Calculated properties

[PET-OMat-S+D3(BJ) (machine-learned potential)] Sr2SnI6 in C2/m, #12, under biaxial strain of +1.5% in the (001) plane: min. optical phonon freq. at Γ (imag. as negative) = 17.46 cm-1
[LDA] Ta3Mg in P4/mmm, #123: compression modulus = 136 GPa
[r²SCAN] MgHg2ZnSe4 in R3m, #160, uniaxially strained by +2.4% along [0001], zero transverse strain (remark: without LO-TO splitting): maximum zone-center phonon frequency (no LO-TO splitting) = 286 cm-1
[PET-OMAD-S (machine-learned potential)] Na2MgTiTe4 in P2/m, #10: min. optical phonon freq. at Γ (imag. as negative) = 39.38 cm-1
[HSE06] Sr6ZrO8 in Fm-3m, #225, 4 GPa: computed E_g = 5.43 eV
[r²SCAN] Zr3CN in R32, #155: atomic volume = 15.0 Å³/atom
[r²SCAN] HgSiF6 in R-3, #148: ρ = 5.709 g/cm³, average distance from each atom to its closest neighbor = 1.772 angstrom, lattice parameter along the a axis = 5.005 angstrom, cell length c = 13.78 angstrom, avg. NN distance at the Si site (6 neighbors) = 1.694 angstrom
[GGA-PBEsol] Y3IrPd2Al3 in P-62m, #189: density of electronic states g(E) within roughly 0.2 eV on either side of the Fermi level = 0.671 states/eV per atom, Hill shear modulus = 31.90 GPa, Young's modulus (Voigt–Reuss–Hill average) = 87.16 GPa, C11 = 139.5 GPa, C12 = 79.16 GPa, C13 = 101.1 GPa
[GGA-PBEsol] MnRh2Ti in Fm-3m, #225, keeping the MnRh2Ga lattice: density of electronic states g(E) within roughly 0.2 eV on either side of the Fermi level = 0.362 states/eV per atom, spin polarisation of the electronic states near the Fermi level = -12.69 %, maximum site-projected spin moment = 3.656 μ_B
[HSE06] AlIn2GaO4F4 in Cm, #8: atomic volume = 13.4 Å³/atom
[r²SCAN] Hf3Rh2Cu in P4/mmm, #123: density of electronic states g(E) within roughly 0.4 eV on either side of the Fermi level = 0.711 states/eV per atom
[r²SCAN] MgSnTe2 in R-3m, #166, 1 GPa: min. optical phonon freq. at Γ (imag. as negative) = 47.05 cm-1
[GGA-PBEsol] RbKAlF5 in Pmmm, #47: computed lowest direct band-gap energy E_dir = 6.511 eV
[GGA-PBEsol] NaZn4As3 in R-3m, #166: computed E_g = 0.00 eV
[LDA] TiGaB in P-6m2, +0.5% biaxial strain in the (0001) plane: density of electronic states g(E) within roughly 0.2 eV on either side of the Fermi level = 0.167 states/eV per atom, mean Fermi speed = 3.150 10⁵ m/s, ΔE vs. the undeformed cell = 0.882 meV atom⁻¹, ⟨σ_∥⟩ (tension positive) = 2.294 GPa
[SevenNet-0 (machine-learned potential)] MgMnGe in P4/nmm: atomic volume = 16.2 Å³/atom [measured: volume = 17.14 Å³/atom (diffraction)]
[PET-OMat-S (machine-learned potential)] MgCd2Zn2S5 in Imm2, #44, under biaxial strain of +1% in the (001) plane: min. optical phonon freq. at Γ (imag. as negative) = 45.57 cm-1
[GGA-PBEsol] SrZrNi2 in P4/mmm, #123: ΔE_f = -0.17 eV per atom
[HSE06] Sc3Sb2Se in Immm, #71, ε_[100] = -2.4%, uniaxial: density of electronic states g(E) within roughly 0.2 eV on either side of the Fermi level = 0.291 states/eV per atom, ΔE vs. the undeformed cell = 4.384 meV atom⁻¹, axial stress under uniaxial loading (tensile positive) = -2.473 GPa
[r²SCAN] Zn4Sb2IBr in I-4, #82: atomic volume = 29.7 Å³/atom
[r2SCAN+rVV10] VAu7 in Fm-3m, #225, keeping the VRh7 lattice: density of electronic states g(E) within roughly 0.2 eV on either side of the Fermi level = 0.484 states/eV per atom, spin polarisation of the electronic states near the Fermi level = 45.82 %, maximum site-projected spin moment = 2.665 μ_B
[GGA-PBEsol] CaZn3SeTe3 in R3m, +1.6% biaxial strain in the (0001) plane: min. optical phonon freq. at Γ (imag. as negative) = 20.25 cm-1
[N12] Sc4InAl3N8 in R3m, #160: hole conductivity effective mass (directional harmonic mean) = 0.596 m_0
[r²SCAN] MgZn3S4 in Pm, #6: min. optical phonon freq. at Γ (imag. as negative) = 69.20 cm-1, relative permittivity ε_r (electronic contribution, averaged over directions) = 4.942, n_avg (long-wavelength limit, mean over directions) = 2.223